| compound | symmetry | theory | formation energy from the elements [eV atom⁻¹] | observed |
|---|---|---|---|---|
| Pd9In | Cmmm | PBE | -0.18 | Pd0.9In0.1 (alloy, Fm-3m): formation enthalpy -22.61 kJ/mol (320 K, liquid-tin solution calorimetry) |
| YOCl | No. 166 | r2SCAN | -3.44 | YOCl (P4/nmm): formation enthalpy -1020 kJ/mol (powder, 298 K, oxide melt drop solution calorimetry) |
| thorutite (Ti2ThO6) | - | PBEsol | -3.40 | formation enthalpy -3.5642 eV/atom (monoclinic (thorutite), 298 K) |
| AgTe3 | No. 5 | r2SCAN | 0.02 | - |
| TiMnO3-I | - | r²SCAN+U+rVV10 | -2.85 | formation enthalpy -1358 kJ/mol, or -2.815 eV/atom (trigonal, 298 K) |
| Ba2SiO3S | No. 166 | PBE | -2.56 | - |
| KAgPo | Pnma | r²SCAN+rVV10 | -0.59 | - |
| CdTl2SnPo4 | I-42m | r²SCAN+rVV10 | -0.25 | - |
| Ga3Pt8Ge | No. 6 | r2SCAN | -0.52 | - |
| In2PaF7 | C2/c | r2SCAN | -3.18 | - |
| Co6Y13 | No. 204 | r2SCAN | 0.00 | - |
| LaRh2P2 | P4/nmm | r2SCAN | -1.23 | - |
| VBaLiS4 | No. 40 | PBE | -1.34 | - |
| KNb(BO3)2 | R-3 | r²SCAN+rVV10 | -2.71 | - |
| CaMgO2 | R-3m | r2SCAN | -3.00 | - |
| BiCuF6 | P42/m | r2SCAN | -2.09 | - |